## Na2TaNbO6 (P4/m)
PBE results
m$_e$*: 0.43 m_e

## yttrium diboride, (11$\bar{2}$0)-oriented slab, approx. thickness 10 Å, Al instead of the outermost Y
PBEsol results
average distance from each atom to its closest neighbor: 2.038 angstrom
distance between the outermost atomic planes: 7.689 angstrom
nearest-neighbor distance between a substituted site and the rest of the film: 2.554 angstrom

## triiron silicide (Fm$\bar{3}$m), (110) face, film 5.9 angstroms in thickness
PBEsol results
specific surface energy: 2.59 J/m^2

## CrB-type ZrNi
PBEsol results
DOS near E$_F$ (about ±0.2 eV): 0.694 states/eV per atom
Fermi-surface average of v$_F$: 3.065 10⁵ m/s

## ruthenium (Fm$\bar{3}$m)
r²SCAN results
DOS near E$_F$ (about ±0.4 eV): 1.047 states/eV per atom

## WC-type NbN (P-6m2), neutral O interstitial, under -0.5% of biaxial strain in the (0001) plane, 36-atom cell, Nb-rich
PBE results
ΔE$_f$: 0.73 eV

## SiGe2N4 (P21/m), neutral Si vacancy, 28-atom cell
PBEsol results
maximum spin magnetic moment on a single atom: 0.644 μ_B

## V$_2$AlO$_4$ (I4$_1$/amd), neutral antisite Al on the vanadium sublattice, supercell of 28 atoms
PBE results
remark: doubtful
DOS near E$_F$ (about ±0.4 eV): 0.302 states/eV per atom
spin polarisation in the vicinity of the Fermi level: -4.95 %

## gallium(II) sulfide (P6$_3$mc), two-dimensional crystal, 2-layer
PBEsol+D3 results
E$_{vac}$ − E$_{CBM}$: 3.86 eV

## NbW$_2$MoSe$_8$ (Pmm2), neutral antisite Mo on the Se sublattice (next to 1 Nb and 2 W), supercell of 24 atoms
rev-vdW-DF2 results
remark: doubtful: the average over energy may be far from the value at the Fermi level itself, and can even change the other way
DOS near E$_F$ (about ±0.4 eV): 0.179 states/eV per atom

## Na$_2$Bi$_2$Se$_3$S (Imm2)
SevenNet-l3i5 (machine-learned potential) results
remark: doubtful: the cell and its end members may not have kept one structure
mixing energy relative to NaBiS$_2$ and NaBiSe$_2$ in the I41/amd structure: 6.983 meV atom⁻¹

## ScAlN2 (Pna21)
r²SCAN results
unit-cell edge length a: 5.757 angstrom
unit cell dimension b: 6.757 angstrom
lattice constant c: 4.986 angstrom

## InGaSSe (R3m)
SevenNet-0+D3(BJ) (machine-learned potential) results
ΔE$_f$: -0.56 eV per atom

## rock-salt ScS (Fm-3m), (001) surface, 7.7 Å film
PBEsol results
average distance from each atom to its closest neighbor: 2.490 angstrom
distance between the top and bottom atomic planes of the slab: 5.482 angstrom
shortest interatomic contact: 2.392 angstrom

## BeGeCTe (I2$_1$2$_1$2$_1$), neutral Te monovacancy, +3% biaxial strain in the (010) plane of the ordered structure, 32-atom supercell
PBEsol results
avg. 1NN radial relaxation around the defect (+ outward, − inward): -0.205 angstrom
maximum change in position of a host atom: 0.444 angstrom

## MnP-type palladium monogermanide (Pnma), (010) face, film 7.0 angstroms in thickness
PBEsol results
specific surface energy: 1.35 J/m^2

## ordered MgS$_{0.5}$Se$_{0.5}$ (P$\bar{4}$m2), neutral Se monovacancy, supercell of 32 atoms
PBEsol results
avg. 1NN radial relaxation around the defect (+ outward, − inward): -0.291 angstrom
maximum change in position of a host atom: 0.291 angstrom

## TiTaC2 (P4/mmm), (110) surface, 6.6 Å film
PBEsol results
specific surface energy: 1.79 J/m^2

## AgAu (P4/mmm), (101) face, film 7.0 angstroms in thickness
EAM (force field) results
specific surface energy: 0.95 J/m^2

## NaCl-type yttrium bismuthide, (110) face, film 11.0 angstroms in thickness
LDA results
E$_{vac}$ − E$_F$: 4.12 eV

## InAlO3 (P63/mmc), neutral O vacancy (4-fold site), 30-atom cell, from the pure elements
SevenNet-l3i5 (machine-learned potential) results
ΔE$_f$: 4.57 eV

## In$_2$GaAlSb$_4$ (Cm), (010) face, film 4.5 angstroms in thickness
PW91 results
remark: doubtful: it includes the strain energy of another functional's geometry
specific surface energy: 0.37 J/m^2

## In$_2$GaSb$_3$ (Imm2), (010) face, film 6.8 angstroms in thickness
r²SCAN results
VBM depth below vacuum: 4.68 eV

## Ga6P5As (P3m1), Se substituting for P (site 1 of 5), 1 in 15
r²SCAN results
remark: doubtful: it includes the strain energy of another functional's geometry
substitution energy E$_{sub}$: 0.97 eV

## ordered Ga$_{0.5}$Al$_{0.5}$N (Pm), O replacing N (site 6 of 6), on 1 of 12 sublattice sites
PBE results
remark: doubtful: it includes the strain energy of another functional's geometry
substitution energy E$_{sub}$: -1.41 eV

## MoTiC2 (P-6m2), (11-20) surface, 5.4 Å film
PBEsol results
remark: doubtful: the cells may differ in a second way, such as a distortion that only some of them made, so their differences needn't come from the stated change
specific surface energy: 2.40 J/m^2

## barium zirconate (Cmmm), neutral O monovacancy (site 1 of 2), biaxially strained by +1.2% in the (110) plane, supercell of 30 atoms, pure-element chemical potentials
PBE results
ΔE$_f$: 6.48 eV

## HfTaNb$_4$N$_6$ (Amm2), neutral Nb monovacancy (site 1 of 4), relative to the pure elements, supercell of 24 atoms
PET-OMat-S (machine-learned potential) results
ΔE$_f$: 2.27 eV

## antimony selenide (Pnma), two-dimensional crystal, 2-layer
SCAN results
E$_{vac}$ − E$_{CBM}$: 4.25 eV
experiment: Sb2Se3 (Pnma): electron affinity = 4.15 eV

## Ba2YNbO6 (Fm-3m)
HSE06@PBE results
calculated energy gap: 4.88 eV
experiment: band gap = 3.8 eV (powder, diffuse reflectance)

## hafnium oxide (Pbca), (001) face, film 15.3 angstroms in thickness
HSE06@PBE results
calculated E$_g$ (direct): 5.464 eV
experiment: bulk HfO2 (monoclinic, P21/c): smallest direct gap = 5.61 eV (powder, 300 K, diffuse reflectance)

## 6R-calcium disilicide, Sr replacing Ca, on 1 of 8 sublattice sites
r²SCAN results
unit-cell edge length a: 3.881 angstrom
lattice constant c: 30.54 angstrom
mean dopant–neighbour distance over the 7 closest atoms: 3.133 angstrom
volumetric strain based on volume per atom: 1.405 %